Formula	Space group	System	Method	Result	experiment
stishovite (SiO₂)	P4₂/mnm	-	GGA-PBEsol	arithmetic mean of the Voigt and Reuss shear moduli 211.3 GPa; E_Hill 511.4 GPa	shear modulus = 220 GPa (stishovite (rutile structure), 298 K, isotropic average), Young's modulus = 536.16 GPa (stishovite, 298 K, isotropic aggregate average from single-crystal elastic constants)
rhombohedral Al₂O₃	R3̄	-	rigid-ion Morse (force field)	arithmetic mean of the Voigt and Reuss shear moduli 118.9 GPa; E_Hill 305.6 GPa; total energy with respect to the C2/m structure 78.46 meV per atom; Poisson's ratio (Hill) 0.285; aggregate compressional wave velocity VP 10.04 km s⁻¹; transverse elastic wave velocity in the polycrystal 5.503 km s⁻¹	Al2O3 (corundum, R-3c): longitudinal speed of sound = 11.15 km/s; Al2O3 (phase not stated): shear modulus = 153 GPa (ceramic), Young's modulus = 380 GPa (fibre), Poisson's ratio = 0.26 (typical value); Al2O3 (α-corundum structure, R-3c): transverse speed of sound = 6.37 km/s (polycrystal, bulk density 3.972 g/cm3)
monoclinic MgFeSe₂	Cm	-	PET-OMat-S (machine-learned potential)	arithmetic mean of the Voigt and Reuss shear moduli 14.21 GPa; E_Hill 38.87 GPa	-
trigonal YBiIn₂O₆	P3̄m1	-	SevenNet-l3i5 (machine-learned potential)	arithmetic mean of the Voigt and Reuss shear moduli 48.62 GPa; E_Hill 129.8 GPa; elastic stiffness coefficient c11 202.5 GPa; elastic stiffness coefficient c12 115.2 GPa; elastic stiffness coefficient c13 97.24 GPa; elastic stiffness coefficient c33 165.5 GPa	-
hexagonal Ca₃SeTe₂	P6̄m2	-	PET-OMat-S (machine-learned potential)	arithmetic mean of the Voigt and Reuss shear moduli 22.28 GPa; E_Hill 56.11 GPa; elastic stiffness coefficient c11 66.12 GPa; elastic stiffness coefficient c12 24.85 GPa; elastic stiffness coefficient c13 20.87 GPa; elastic stiffness coefficient c33 85.20 GPa	-
orthorhombic TiCr₂NbO₈	Cmmm	-	PET-OMat-S (machine-learned potential)	arithmetic mean of the Voigt and Reuss shear moduli 93.61 GPa; E_Hill 243.1 GPa; Poisson's ratio (Hill) 0.298; aggregate compressional wave velocity VP 8.303 km s⁻¹; transverse elastic wave velocity in the polycrystal 4.451 km s⁻¹; ΘD (elastic) 667.1 K	-
Ga4As3P	P-43m	-	GFN1-xTB (tight binding)	arithmetic mean of the Voigt and Reuss shear moduli 31.85 GPa; E_Hill 81.33 GPa; elastic stiffness coefficient c11 91.26 GPa; elastic stiffness coefficient c12 45.51 GPa; elastic stiffness coefficient c44 39.75 GPa; Poisson's ratio (Hill) 0.277	-
monoclinic AuCu₅Sn₆	C2/m	-	SevenNet-l3i5 (machine-learned potential)	arithmetic mean of the Voigt and Reuss shear moduli 17.74 GPa; E_Hill 49.26 GPa; Poisson's ratio (Hill) 0.388; aggregate compressional wave velocity VP 3.386 km s⁻¹; transverse elastic wave velocity in the polycrystal 1.448 km s⁻¹; ΘD (elastic) 179.3 K	-
cubic RuCoAl₂	Fm3̄m	-	PET-MAD-S 1.6 (machine-learned potential)	arithmetic mean of the Voigt and Reuss shear moduli 127.0 GPa; E_Hill 314.4 GPa; elastic stiffness coefficient c11 346.2 GPa; elastic stiffness coefficient c12 126.0 GPa; elastic stiffness coefficient c44 139.8 GPa; Poisson's ratio (Hill) 0.237	-
cubic antiperovskite Ca₃PbO	-	-	GGA-PBEsol	arithmetic mean of the Voigt and Reuss shear moduli 47.85 GPa; E_Hill 112.2 GPa; elastic stiffness coefficient c11 112.4 GPa; elastic stiffness coefficient c12 29.52 GPa; elastic stiffness coefficient c44 52.69 GPa; Poisson's ratio (Hill) 0.173	-
cubic Cu₂AgSn	Fm3̄m	-	PET-OMat-S (machine-learned potential)	arithmetic mean of the Voigt and Reuss shear moduli 17.39 GPa; E_Hill 49.23 GPa; elastic stiffness coefficient c11 100.6 GPa; elastic stiffness coefficient c12 95.98 GPa; elastic stiffness coefficient c44 47.41 GPa; Poisson's ratio (Hill) 0.416	-
tetragonal Cs₂LiInBr₆	P4/mmm	-	MACE-MPA-0 (machine-learned potential)	arithmetic mean of the Voigt and Reuss shear moduli 6.60 GPa; E_Hill 17.11 GPa; elastic stiffness coefficient c11 35.95 GPa; elastic stiffness coefficient c12 10.22 GPa; elastic stiffness coefficient c13 9.01 GPa; elastic stiffness coefficient c33 13.29 GPa	-
trigonal ordered Hf₀.₂₅Zr₀.₂₅Ti₀.₅Re₂	P3m1	-	PET-OMat-S (machine-learned potential)	arithmetic mean of the Voigt and Reuss shear moduli 58.18 GPa; E_Hill 162.2 GPa; elastic stiffness coefficient c11 349.4 GPa; elastic stiffness coefficient c12 223.1 GPa; elastic stiffness coefficient c13 196.7 GPa; elastic stiffness coefficient c33 367.8 GPa	-
wurtzite CdS	P63mc	-	LAK	arithmetic mean of the Voigt and Reuss shear moduli 17.78 GPa; E_Hill 48.38 GPa; elastic stiffness coefficient c11 82.72 GPa; elastic stiffness coefficient c12 49.85 GPa; elastic stiffness coefficient c13 41.36 GPa	shear modulus = 15 GPa (hexagonal, polycrystal, 293 K), Young's modulus = 41 GPa (polycrystal, 298 K), C11 = 90.7 GPa, C12 = 52.08 GPa (B4 (α-ZnS type), 300 K), C13 = 45.67 GPa (hexagonal, single crystal, 298 K)
cubic LuHg	Pm3̄m	in the LuAu lattice	PET-MAD-S 1.6 (machine-learned potential)	arithmetic mean of the Voigt and Reuss shear moduli 35.58 GPa; E_Hill 96.91 GPa; elastic stiffness coefficient c11 136.7 GPa; elastic stiffness coefficient c12 107.3 GPa; elastic stiffness coefficient c44 63.28 GPa; Poisson's ratio (Hill) 0.362	-
tetragonal Ag₂YInS₄	I4̄	-	SevenNet-l3i5 (machine-learned potential)	arithmetic mean of the Voigt and Reuss shear moduli 10.54 GPa; E_Hill 29.48 GPa; elastic stiffness coefficient c11 54.91 GPa; elastic stiffness coefficient c12 43.10 GPa; elastic stiffness coefficient c13 44.94 GPa; elastic stiffness coefficient c33 60.25 GPa	-